First-principles data

Crystal & Space group & System & Functional & Remark & Highest Γ-point phonon frequency [cm^-1] & observed \\
\hline
wurtzite CdS & P63mc & +6.75% shear strain between [0001] and [1-100] & CHGNet 0.3.0 (machine-learned potential) & without LO-TO splitting & 271 & CdS (F-43m): highest zone-centre phonon 246 cm⁻¹ (film, 4.1 nm, 100 K, in situ resonant Raman) \\